Calculated properties

hexagonal Mn₃Ge, biaxially strained by +2.4% in the (0001) plane, cell otherwise fixed | r²SCAN+rVV10 | net magnetic moment μ 2.74 μB per atom [observed: unstrained Mn3Ge (D0_22, I4/mmm): saturation moment per atom 0.23 μB (298 K, composition Mn3.4Ge)]
MnRh2Ti in Fm-3m | r2SCAN meta-GGA | net magnetic moment μ 1.23 μB per atom
CaVO₃ (calcium vanadium oxide) in Cmcm | DFT (PBEsol) | net magnetic moment μ 0.20 μB per atom
K₃MgCoBiO₆ in C2 | DFT (PBEsol) | net magnetic moment μ 0.25 μB per atom
Ta-Co compound TaCo in Pm-3m, with the lattice vectors of VCo | DFT (PBEsol) | net magnetic moment μ 0.00 μB per atom
Mn8SeTe7 in P3m1, on the lattice of Zn8SeTe7 | TASK | net magnetic moment μ 2.50 μB per atom
MnFeCoSi in F-43m | PBEsol+SOC | net magnetic moment μ 1.00 μB per atom [observed: saturation moment per atom 1.025 μB (5 K, SQUID magnetometry)]
EuB₂ (europium boride) in I4/mmm | HSE06 hybrid DFT (remark: not the ground state) | net magnetic moment μ 2.30 μB per atom
MnPtO₃ (manganese platinum oxide) in R-3 | TASK | net magnetic moment μ 0.00 μB per atom
Y3FeZn2 in P4/mmm | PBEsol+SOC | net magnetic moment μ 0.19 μB per atom
Tb-Y-Au-Zn compound TbY₂AuZn₂ in P-3m1 | DFT (PBEsol) | net magnetic moment μ 0.99 μB per atom
Ti-Cu compound Ti₃Cu₄ in I4/mmm, +0.5% [001] uniaxial strain | HSE06 hybrid DFT | net magnetic moment μ 0.09 μB per atom
V₃PtS₃Se₅ in P3m1 | rVV10 | net magnetic moment μ 0.26 μB per atom
Ta-V-Ti-Ga compound TaVTi₄Ga₂ in I4/mmm, biaxially strained by -2% in the (001) plane | DFT (PBEsol) | net magnetic moment μ 0.14 μB per atom
NiNb2O6 in C2/m | DFT (PBEsol) | net magnetic moment μ 0.22 μB per atom
NiRhF₆ (nickel rhodium fluoride) in R-3, with the lattice vectors of ZnRhF₆ | r2SCAN meta-GGA | net magnetic moment μ 0.38 μB per atom
Mn-Cu-Ga compound MnCu₂Ga in Fm-3m | HSEsol | net magnetic moment μ 1.05 μB per atom
Cd4MnSe2Te3 in Imm2 | BEEF-vdW (remark: not the ground state) | net magnetic moment μ 0.50 μB per atom
NiSnF₆ (nickel tin fluoride) in R-3, P = 5 GPa | DFT (PBEsol) | net magnetic moment μ 0.25 μB per atom
NbVBr6 in I4/mmm | LDA+U | net magnetic moment μ 0.00 μB per atom
CoGa₂Se₄ (cobalt gallium selenide) in I-42m, with the lattice vectors of MnGa₂Se₄ | HSE06 hybrid DFT | net magnetic moment μ 0.00 μB per atom
La₂FeZnO₆ (lanthanum iron zinc oxide) in R-3, P = 10 GPa | r2SCAN meta-GGA | net magnetic moment μ 0.40 μB per atom
Fe-Rh-In compound FeRh₂In in R-3m, biaxially strained by +2% in the (0001) plane | r2SCAN meta-GGA (remark: not the ground state) | net magnetic moment μ 0.00 μB per atom
Co-W compound CoW in Pm-3m, with the lattice vectors of CoFe | r2SCAN meta-GGA | net magnetic moment μ 1.06 μB per atom